PBEsol predicts that CrPd2Ag in P4/mmm (at 4 GPa) has a net magnetic moment μ of 0.84 Bohr magnetons per atom.
PBEsol predicts that Rb2KNbO4 in I-42m has a cell volume per atom of 23.0 Å³ per atom.
r2SCAN-L predicts that B₆Ta₅ in Cmmm (remark: doubtful: it includes the strain energy of another functional's geometry) has a heat of formation of -0.76 eV/atom.
Experiment gives unstrained CdTe (F-43m) a refractive index of 2.84 (at 1000 nm, 295 K). WC gives cinnabar cadmium telluride in P3₁21 (+3.6% shear strain between [11-20] and [0001]) a threshold energy for strong absorption (10 per micrometer) of 2.047 eV, a R at 589 nm of 44.35 %, a RI at 589 nm of 4.900, a 589 nm extinction coefficient of 0.643, a RI at 193 nm of 1.083 and a 193 nm extinction coefficient of 1.954.
PBEsol gives Cd₃Mg₅ in Cmmm a cell volume per atom of 21.0 Å³ per atom.
PET-OMAD-S (machine-learned potential) predicts that Cd₆Hg₂Se₅Te₃ in P3m1 has a heat of formation of -0.40 eV/atom.
WC gives AsBiK₆ in P6̄m2 (+0.5% biaxial strain in the (10-10) plane) an elastic strain energy of 0.173 meV/atom and an average in-plane normal stress (+ tensile, − compressive) of 0.132 GPa.
PBEsol gives Cl₆CoRh in R3̄ (at 12 GPa) (remark: doubtful: the gap is so narrow that the bands may be crossed or inverted) a computed electronic band gap of 0.09 eV.
r2SCAN predicts that Br₆K₂LiSc in P4/mbm has a ρ of 3.337 g/cm³, an avg. NN distance r_NN of 2.765 Å, a cell parameter a of 7.360 Å and a cell length c of 11.20 Å.
r2SCAN gives copper(I) tetracyanoborate in P4̄3m (+2% biaxial strain in the (110) plane) an elastic strain energy of 1.664 meV/atom and an average in-plane normal stress (+ tensile, − compressive) of 0.991 GPa.
HSE06 predicts that C₂CaCoFe in I4̄m2 has a computed electronic band gap of 0.00 eV.
WC+SOC predicts that Sc₃Tl in Pm3̄m has an electronic density of states near the Fermi level (within about 0.2 eV) of 1.999 states/eV per atom and an average v_F of 1.524 10⁵ m/s.
r2SCAN gives Ca₃O₉RuTiZr in Amm2 a heat of formation of -2.92 eV/atom.
HISS gives CaNiSi₂ in P6₃/mmc a cell volume per atom of 17.2 Å³ per atom.
In experiments on C6H4BrNO (P21), a = 6.436, b = 3.837, c = 12.878 Å (single crystal, 100 K, single-crystal diffraction, on the paper's own axes). r2SCAN+D3(BJ) gives C₆H₄BrNO in P2₁ (remark: doubtful: this method may have relaxed the cell to another structure than the given one) a cell parameter a of 7.449 Å, a cell length c of 11.29 Å and a lattice parameter β (conventional cell) of 106.6 °.
HSE06 predicts that Ca₃Nb₂O₈ in R3̄m has a heat of formation of -3.00 eV/atom.
rVV10 predicts that Mo₃ReS₈ in Imm2 has a cell volume per atom of 18.5 Å³ per atom.
RPA@r2SCAN predicts that CoF₆Sn in R3̄ has a heat of formation of -2.47 eV/atom.
PBEsol gives AgCo₄Ru₅ in P4/mmm (-1% uniaxial strain along [100]) a cell volume per atom of 12.4 Å³ per atom.
In the lab, Cd0.75Hg0.25Te (alloy, F-43m) shows an optical gap of 1.15 eV (film, electrodeposited as x = 0.72, annealed at 300 C with Hg loss, optical absorption). evGW0@r2SCAN gives Cd₃HgTe₄ in Fmm2 a computed electronic band gap of 1.10 eV.
r2SCAN+SOC predicts that Al₂Ru in Pnma has a cell volume per atom of 13.8 Å³ per atom.
AK13 predicts that HgSn₂Te₅Zn₂ in R3m has a computed minimum direct band gap of 0.864 eV.
MACE-MPA-0 (machine-learned potential) predicts that CaO₈PbY₄ in F4̄3m has a lowest optical-branch frequency at the BZ center (negative for an imaginary mode) of 88.30 cm-1.
r2SCAN gives CoSiTi in Pnma (-2% uniaxial strain along [100]) a R at 589 nm of 55.36 %, a RI at 589 nm of 3.666, a 589 nm extinction coefficient of 3.328, a RI at 193 nm of 1.698 and a 193 nm extinction coefficient of 1.898.
MACE-MPA-0 (machine-learned potential) predicts that C₄GeSi₃ in Amm2 (at 6 GPa) has a cell volume per atom of 11.2 Å³ per atom.
r2SCAN+D3(BJ) gives S₁₀Sn₃Ta₂ in P3̄m1 (on the lattice of Ta2Sn3Se10) an avg. NN distance r_NN of 2.564 Å and a ⟨d⟩ from the S site to its 3 NNs of 2.565 Å.
HSE06 predicts that Cs₂H₆NiPd in P3̄m1 has a cell volume per atom of 17.1 Å³ per atom.
HSE06 gives ZrCoNi in Cmcm a θ_D from the mean sound velocity of 366.0 K.
TPSSh gives CdSeTe₂Zn₂ in P3m1 a computed electronic band gap of 0.91 eV.
r2SCAN predicts that Ti2N2S in Cmc21 (-1% uniaxial strain along [001]) has a first-shell Ti bond distance (max.) of 1.908 Å and an average lateral strain of 0.229 %.
LDA predicts that SiS in Cmc21 (+1.5% uniaxial strain along [100]) has a cell volume per atom of 20.8 Å³ per atom.
GAM gives Fe₂NiPd in P4/nmm (remark: doubtful: it includes the strain energy of another functional's geometry) a heat of formation of 0.00 eV/atom.